First-principles data

[SevenNet-l3i5 (machine-learned potential)] NiSr2Si3 (Pmm2): lowest zone-center optical phonon frequency (negative if imaginary) = 80.33 cm^-1
[WC] Au3Na2KSbP (R3m) (remark: doubtful: the gap is so narrow that the bands may be crossed or inverted): theoretical energy gap = 0.14 eV
[r2SCAN] KYSe2 (R-3m): theoretical minimum direct energy gap = 3.164 eV
[r²SCAN+SOC] indium (I4/mmm), -1.5% isotropic strain within the (100) plane: DOS near E_F (about ±0.2 eV) = 0.388 states/eV per atom, average v_F = 16.77 10⁵ m/s, Drude ħω_p (rms average over x, y and z) = 10.73 eV, mean ρ_0 × λ over crystal directions = 7.363 10⁻¹⁶ Ω m², average in-plane stress (σ_xx + σ_yy)/2 (tensile > 0) = -0.983 GPa; vs observed: unstrained In (I4/mmm): plasma energy 10.9 eV (unrestricted Drude plus two-Lorentz fit)
[PBEsol] ordered Hg0.5Zn0.5Se (R3m): theoretical energy gap = 0.00 eV
[PET-MAD-S 1.6 (machine-learned potential)] PtRhRu4 (P-6m2): Voigt–Reuss–Hill shear modulus = 125.7 GPa, E_Hill = 327.0 GPa, single-crystal elastic constant C11 = 463.3 GPa, single-crystal elastic constant C12 = 195.6 GPa, single-crystal elastic constant C13 = 164.6 GPa, single-crystal elastic constant C33 = 492.2 GPa
[PBEsol] Sn4Ca2SeS5 (Cmmm) (remark: doubtful: the cell and its end members may not have kept one structure): ΔH_mix relative to CaSn2S3 (I4/mmm) and CaSn2Se3 (I4/mmm) = 12.27 meV/atom
[HISS] Li2HfZn3 (P4/mmm): theoretical energy gap = 0.00 eV
[rVV10] Ti2Ge (I4/mcm) (remark: doubtful: it includes the strain energy of another functional's geometry): E_f = -0.48 eV per atom
[PBEsol] LiNi2 (P-3m1) (remark: doubtful): total magnetic moment per atom = 0.25 μB/atom
[HSE06] CaC2-type barium peroxide, uniaxial ε_[110] = +1.5%, ε_⊥ = 0: theoretical energy gap = 3.76 eV
[SevenNet-0 (machine-learned potential)] RuV5 (Cmmm) (remark: doubtful: it relaxed to a cell whose proportions differ from the given one's by over 8%): V/N = 13.4 Å³ per atom
[LDA] TiGeO4 (C2221): theoretical minimum direct energy gap = 4.303 eV
[SevenNet-l3i5 (machine-learned potential)] PtMoZr2 (Fm-3m): v_L (polycrystal) = 4.660 km/s, polycrystalline shear wave velocity = 1.783 km/s, Debye temperature derived from elastic moduli = 227.6 K
[HSE06] cobalt monosilicide (Pnma), -2.4% isotropic strain within the (001) plane (remark: without LO-TO splitting): ω_max(Γ) = 493 cm^-1; vs observed: unstrained CoSi (P213): highest zone-centre phonon 420 cm⁻¹ (single crystal, infrared reflectivity)
[PET-OMat-S (machine-learned potential)] Ag2PtPd3S6 (P-3m1): lowest zone-center optical phonon frequency (negative if imaginary) = 56.94 cm^-1
[PBEsol] Ag2FePd3 (P4/mmm) (remark: doubtful: it relaxed to a cell whose proportions differ from the given one's by over 8%): V/N = 14.8 Å³ per atom
[HSE03+SOC] Al3Ni2Mo (P4/mmm): theoretical energy gap = 0.00 eV
[r2SCAN] Mn2CoGa (F-43m), +0.8% biaxial strain in the (111) plane: V/N = 12.9 Å³ per atom
[PET-MAD-S 1.6 (machine-learned potential)] In3GaTeSe3 (Pm): Voigt–Reuss–Hill shear modulus = 17.57 GPa, E_Hill = 43.07 GPa, Γ-point frequency of the computational cell's topmost phonon branch = 244.6 cm^-1, VRH Poisson's ratio = 0.226, v_L (polycrystal) = 2.934 km/s, polycrystalline shear wave velocity = 1.746 km/s
[HSE06] Ba4SiGeO8 (Pmn21): V/N = 16.5 Å³ per atom
[PBEsol] Rb2Ra2S3 (C2/m): ⟨ε_∞⟩ = 3.608, long-wavelength index of refraction (isotropic average) = 1.899
[mTASK] ScIn3O6 (R-3): CBM effective mass = 0.30 m₀
[HSE12s] Al3GaAs2PSb (Cm): V/N = 23.6 Å³ per atom
[SOGGA] AlCu3 (Imm2): V/N = 12.0 Å³ per atom
[revTPSS] SrCaICl3 (R3m) (remark: doubtful: it relaxed to a cell whose proportions differ from the given one's by over 8%): E_f = -2.31 eV per atom
[LDA] Li2RbCsS2 (P4mm): E_f = -1.35 eV per atom
[MEAM (force field)] D022 VPt3 (I4/mmm), +1.5% uniaxial strain along [110]: E(ε) − E(0) = 3.679 meV/atom, tension-positive uniaxial stress = 5.920 GPa
[LDA] Ag4Zn2InGa (Cmmm) (remark: doubtful: it includes the strain energy of another functional's geometry): ΔH_mix relative to Ag2ZnIn (I4/mmm) and Ag2ZnGa (I4/mmm) = 6.355 meV/atom
[PET-OMAD-S (machine-learned potential)] Zn3Mo (Pmm2): V/N = 14.3 Å³ per atom
[vdW-DF2] Al2Ga2N3P (P3m1), +1.6% isotropic strain within the (0001) plane: V/N = 14.1 Å³ per atom
[r2SCAN] HgCd3S2Te2 (R3m): lattice constant a = 4.398 Å, c-axis length = 43.24 Å, mass density = 5.895 g/cm3, average nearest-neighbor distance = 2.627 Å